Simulation summary

A15 trichromium silicide, (111) plane strained biaxially by -1.2%; LAK; volume per atom: 11.4 Å^3/atom [measured: unstrained Cr3Si (Pm-3n): volume 11.81 Å³/atom (diffraction)]